First-principles data

We ran GGA-PBEsol on F substituting for O (site 1 of 2) in GaAlO3 (space group R32) (4.17% F) and found that its lattice parameter a is 4.931 Å, its unit-cell parameter c is 13.30 Å, its mean distance between the dopant and its 4 nearest neighbours is 2.091 Å and its volume change per atom is 2.210 %.
When a sheet of SnPtS2Se2 (space group C2/m) (1 layer) is calculated with PBE+D3(BJ), the formation energy is -0.3 eV/atom.
We ran PBE+D3(BJ) on a freestanding sheet of ordered Hf0.25Ti0.75NCl (space group No. 35) (2-layer slab) and found that its calculated direct band gap is 0.509 eV.
When the (311) surface of Cu (space group Fm-3m) (10.7 Å film) is calculated with r²SCAN, the workfunction is 4.5 eV. Measurements on the (311) surface of Cu (Fm-3m) find a work function of 4.42 eV ((311) face).
We ran r²SCAN on the (001) CoFe2Pt surface (space group No. 63) (t_film = 6.1 Å) and found that its magnetic moment per atom is 2.2 Bohr magnetons per atom.
We ran PBE+D3(BJ) on the neutral P self-interstitial (P_i) in Al2BP3 (space group No. 119) (30-atom supercell, referenced to the pure elements) (remark: doubtful: it includes the strain energy of another functional's geometry) and found that its formation energy E_f is 0.3 eV.
When the (100) CaGa3Si surface (space group No. 107) (t_film = 9.0 Å) is calculated with PET-OMat-S (machine-learned potential), the specific surface energy is 0.5 J m-2.
When the (10-11) ilmenite-type lithium metaniobate surface (t_film = 13.0 Å) is calculated with GGA-PBE, the CBM depth below vacuum is 3.7 eV. Experiment gives LiNbO3 (R3c) an electron affinity of 1.5 eV.
When a (111)-oriented film of Al3Li (approx. thickness 12 Å, In instead of the outermost Al) is calculated with revPBE, the electronic DOS in a window of about ±0.2 eV centered on the Fermi energy is 0.393 states/eV per atom.
When a neutral Mo monovacancy (V_Mo) in AlBMo MAB phase (30-atom supercell, referenced to the pure elements) is calculated with rSCAN (remark: doubtful: it includes the strain energy of another functional's geometry), the formation energy E_f is 2.8 eV.
We ran LDA on the (001) C3NbTa2 surface (space group No. 71) (t_film = 9.4 Å) and found that its electronic DOS in a window of about ±0.2 eV centered on the Fermi energy is 0.399 states/eV per atom.
We ran r²SCAN+SOC on the (100) ordered Pt2Ge0.5Si0.5 surface (space group No. 12) (t_film = 10.0 Å) and found that its electronic DOS in a window of about ±0.2 eV centered on the Fermi energy is 0.273 states/eV per atom.
When a freestanding sheet of BrGa2P is calculated with rev-vdW-DF2, the workfunction is 5.5 eV.
We ran GGA-PBEsol on Cu2N3PRb2Ti2 (space group No. 42) and found that its ρ is 4.261 g/cm^3, its average distance from each atom to its closest neighbor is 2.191 Å, its lattice parameter a is 7.313 Å, its cell length b is 7.332 Å, its unit-cell parameter c is 13.57 Å and its average nearest-neighbor distance around N (CN = 4) is 2.020 Å.
When Se replacing Cl (Se_Cl) in bismuth tellurium chloride (space group No. 186) (substituted fraction x = 1/8) is calculated with r²SCAN+D3(BJ), the net μ_spin per cell is 0.957 Bohr magnetons and the maximum local spin moment is 0.173 Bohr magnetons.
We ran PBE+D3(BJ) on ordered Al0.5Ga0.5P (space group No. 115) and found that its volume per atom is 20 Å^3/atom.
When the neutral Li interstitial (Li_i) in tetragonal trizinc diphosphide (cell size N_atoms = 40) is calculated with GGA-PBE, the maximum host-atom displacement is 0.192 Å.
When the (010) ordered Ta0.5Nb0.5P2 surface (space group No. 8) (t_film = 8.1 Å) is calculated with GGA-PBEsol, the workfunction is 4.5 eV.
We ran LDA on B2Sc6SnTl (space group No. 225) and found that its Debye temperature from elastic wave velocities is 443.5 K.
We ran optB88-vdW on corundum-type dititanium trioxide (remark: doubtful) and found that its electronic DOS in a window of about ±0.4 eV centered on the Fermi energy is 0.499 states/eV per atom.
When ClCu2N (space group No. 5) is calculated with GGA-PBEsol, the formation energy is 0.2 eV/atom.
We ran GGA-PBEsol on Cd replacing Ga (Cd_Ga) (site 2 of 2) in ordered In0.375Ga0.25Al0.375N (space group No. 156) (substituted fraction x = 1/6) and found that its substitutional energy is 3.2 eV.
When the (010) surface of CoCuAl2 (space group Pmc21) (15.3 Å film) is calculated with GGA-PBE, the electronic DOS in a window of about ±0.2 eV centered on the Fermi energy is 0.499 states/eV per atom.
We ran PET-MAD-S 1.6 (machine-learned potential) on MgSc7 (space group P-6m2) and found that its GH is 29.33 GPa, its Hill Young's modulus EH is 72.64 GPa, its largest normal-mode wavenumber at the simulation cell's Brillouin-zone center is 237.7 1/cm, its enthalpy of mixing ΔH_mix with respect to pure P63/mmc scandium and P63/mmc magnesium is 19.46 meV/atom, its VRH Poisson's ratio is 0.239 and its polycrystalline P-wave velocity is 5.488 km s⁻¹.
We ran GGA-PBEsol on the (100) surface of Hf3Ge2 (space group P4/mbm) (3.5 Å film) and found that its electronic DOS in a window of about ±0.2 eV centered on the Fermi energy is 1.412 states/eV per atom.
When ordered Ta0.5Nb0.5S0.5Se1.5 (space group No. 156) is calculated with vdW-DF-C09 (remark: doubtful), the electronic DOS in a window of about ±0.4 eV centered on the Fermi energy is 0.686 states/eV per atom.
We ran GGA-PBEsol on the neutral P self-interstitial (P_i) in BGaP2 (space group No. 156) (cell size N_atoms = 36) and found that its calculated widest DOS gap near the Fermi level EF is 0.231 eV and its calculated energy gap between occupied and unoccupied states is 0.000 eV.
We ran r²SCAN on a neutral Co vacancy (next to 6 Co, 3 Ge and 4 Si) in Co2GeSi (space group P21) (32-atom cell, from the pure elements) (remark: doubtful: it includes the strain energy of another functional's geometry) and found that its formation energy E_f is 0.9 eV.
When the (010) lanthanum orthotantalate surface (space group No. 15) (t_film = 17.1 Å) is calculated with r²SCAN, the CBM depth below vacuum is 2.7 eV.
When CsCl-type AlRh is calculated with GGA-PBEsol, the lattice parameter a is 2.972 Å. Experiment gives it a = 2.986 Å (CsCl type).
We ran GGA-PBEsol on GaIn3N6Sc2 (space group No. 12) and found that its volume per atom is 12 Å^3/atom.
We ran GGA-PBE on a (110) film of SiO2 (about 12 Å thick) and found that its CBM depth below vacuum is 4.1 eV.